{"formula": "TlSbF4", "sg": "Cmc21", "xc": "r2SCAN+rVV10", "volume [A^3/atom]": 20, "measured": "TlSbF4 (P21/c): volume = 18.04 Å³/atom (diffraction)"}
{"formula": "TbO(OH)", "sg": "P-421m", "xc": "HSE06", "remark": "4f levels left out", "calculated E_gap [eV]": 6.7}
{"formula": "spinel MnSe4Yb2", "xc": "r2SCAN", "remark": "the magnetic order is undecided", "magnetic moment per atom [Bohr magnetons per atom]": 0.9}
{"formula": "CaMgO6Te2", "sg": "P3m1", "xc": "PBE", "magnetic moment per atom [Bohr magnetons per atom]": 0.0}
{"formula": "F7LaZr", "sg": "P2_1", "xc": "r2SCAN+rVV10", "magnetic moment per atom [Bohr magnetons per atom]": 0.0}
{"formula": "Al2MgN4Zr", "sg": "I-4", "xc": "HSE06", "calculated E_gap [eV]": 4.4}
{"formula": "NP3V5", "sg": "P6_3/mcm", "case": "no spin", "xc": "r2SCAN", "calculated E_gap [eV]": 0.0}
{"formula": "FeCoGaGe", "sg": "F-43m", "xc": "r2SCAN", "volume [A^3/atom]": 12}
{"formula": "ClIN2Zn4", "sg": "Pc", "xc": "PBE", "heat of formation [eV per atom]": -0.3}
{"formula": "zinc-blende InP", "sg": "F-43m", "xc": "r2SCAN", "magnetic moment per atom [Bohr magnetons per atom]": 0.0}
{"formula": "RbNaTl2Te4", "sg": "I422", "xc": "r2SCAN+rVV10", "heat of formation [eV per atom]": -0.6}
{"formula": "NaSbTe2", "sg": "Cc", "xc": "HSE06", "calculated E_gap [eV]": 0.9, "measured": "NaSbTe2 (alloy, Fm-3m): band gap = 0.47 eV"}